compound; space group; case; functional; remark; average volume per atom [Å3/atom]; observed
Ag₂ClI; Amm2, orthorhombic; -; rVV10; -; 25.3; -
LiSbTe₂; R3m, rhombohedral; -; DFT-PBE; -; 36.9; -
Pb₂SeSnTe₂; Imm2, orthorhombic; -0.8% equibiaxial strain in (010); DFT (r2SCAN); -; 32.0; -
AlLuO₆Sc₂; P6̄m2, hexagonal; +3% uniaxial deformation along [0001]; PET-OMat-S (machine-learned potential); -; 12.4; -
In3GaO6; R3; +1.2% biaxial strain in the (0001) plane; PET-OMAD-S (machine-learned potential); -; 12.1; -
BaAl2SnO6; R32; at 4 GPa; rigid-ion Morse (force field); -; 10.8; -
Mg₃SeTe₂; Imm2, orthorhombic; -1.5% uniaxial deformation along [100]; PET-MAD-S 1.6 (machine-learned potential); -; 30.9; -
HfO₆Sr₂Ti; Amm2, orthorhombic; +3% equibiaxial strain in (001); DFT (r2SCAN); -; 13.6; -
C₆TaV₄W; P6̄, hexagonal; +0.8% equibiaxial strain in (0001); PET-OMat-S (machine-learned potential); -; 10.0; -
CaNi₅; P6/mmm, hexagonal; -; DFT (LDA); doubtful; 12.6; -
LaYCu2Sb4; P4mm; +2.4% uniaxial strain along [100]; DFT (LDA); -; 22.8; -
LiWO2; R-3m; -; DFT-PBE; -; 9.2; -
S₃SeZn₄; P3m1, trigonal; -; CHGNet 0.3.0 (machine-learned potential); -; 21.0; -
As₃Ga₄P; P4̄3m, cubic; -; GFN1-xTB (tight binding); -; 23.6; -
Cs2PtCl6; Fm-3m; +1.5% uniaxial strain along [001]; SevenNet-l3i5 (machine-learned potential); -; 32.8; unstrained Cs2PtCl6 (Fm-3m): volume 29.41 Å³/atom (diffraction)
AlCoNi; F4̄3m, cubic; -; DFT-PBEsol; -; 13.3; -